First-principles data

vanadium pentoxide (I4/mmm, no. 139)
functional: DFT (PBEsol)
average volume per atom: 15.2 A^3/atom
observed: V2O5 (Pmmn): volume = 12.80 Å³/atom (292 K, diffraction)

MgPbLi₂P₂O₈ (P3̄, no. 147), +1.6% uniaxial strain along [11-20]
functional: CHGNet 0.3.0 (machine-learned potential)
average volume per atom: 11.3 A^3/atom

Ni₂PdSi₃ (P4mm, no. 99)
functional: SevenNet-l3i5 (machine-learned potential)
average volume per atom: 12.4 A^3/atom

Cu₃NiPt (R3m, no. 160), +2% biaxial strain in the (0001) plane
functional: PET-OMat-S (machine-learned potential)
average volume per atom: 12.9 A^3/atom